First-principles data

orthorhombic Cs3Na3H4F2 (Amm2, #38); vdW-DF2; volume: 24.1 Å³/atom
orthorhombic Y2Au2Zn (Cmmm, #65); hybrid DFT (HSE06); volume: 22.8 Å³/atom
hexagonal MgSn5 (P-62m, #189); SevenNet-0 (machine-learned potential); volume: 27.0 Å³/atom
monoclinic SbSeCl (C2/m, #12), biaxially strained by +2% in the (100) plane; rVV10; volume: 28.6 Å³/atom
PdNiCl6 (R-3); DFT (r2SCAN) (remark: not the ground state); volume: 20.5 Å³/atom
VGeSb (I4mm); N12; volume: 16.4 Å³/atom
TiVB4 (Immm); PET-OMat-S (machine-learned potential); volume: 8.2 Å³/atom
trigonal NaLiSnF6 (P312, #149); DFT-PBEsol; volume: 12.3 Å³/atom
trigonal V2Ta (P-3m1, #164); DFT-PBEsol; volume: 14.6 Å³/atom; vs expt.: V2Ta (Fd-3m): volume = 15.29 Å³/atom (diffraction)
tetragonal Hf4CoAl (I422, #97); DFT-PBEsol; volume: 18.3 Å³/atom
rhombohedral InAl4P4As (R3m, #160); AM05; volume: 22.1 Å³/atom
monoclinic K2NaH2F (Cm, #8), biaxially strained by +1.2% in the (001) plane; DFT-PBEsol; volume: 18.5 Å³/atom
cubic TaNi2In (Fm-3m, #225); hybrid DFT (HSE06); volume: 14.3 Å³/atom
orthorhombic ScAuOSe (Cmme, #67); MACE-MPA-0 (machine-learned potential); volume: 17.4 Å³/atom
SiS2 (I4/mcm); DFT (LDA); volume: 16.7 Å³/atom; vs expt.: SiS2 (I-42d): volume = 21.34 Å³/atom (diffraction)
MgCdTe2 (P-4m2), -1.2% biaxial strain in the (001) plane; AM05; volume: 34.0 Å³/atom
tetragonal Mg3Cu2In (P4/mmm, #123); DFT (r2SCAN); volume: 17.6 Å³/atom
orthorhombic Ca3In2Al (Cmmm, #65); rev-vdW-DF2; volume: 27.3 Å³/atom
GaVO4 (I41/amd), at 6 GPa; DFT-PBEsol; volume: 10.5 Å³/atom
monoclinic TiMo2CN2 (Cm, #8); hybrid DFT (HSE06); volume: 9.8 Å³/atom
rhombohedral InAl6P6As (R3m, #160); DFT-PBEsol; volume: 21.4 Å³/atom
tetragonal Sr2STe (P4/mmm, #123); DFT (r2SCAN); volume: 33.0 Å³/atom
cubic MgTiIrAl (F-43m, #216), biaxially strained by +0.8% in the (001) plane; DFT (r2SCAN); volume: 15.1 Å³/atom
PbAgO2 (P4/mmm); DFT (r2SCAN); volume: 15.2 Å³/atom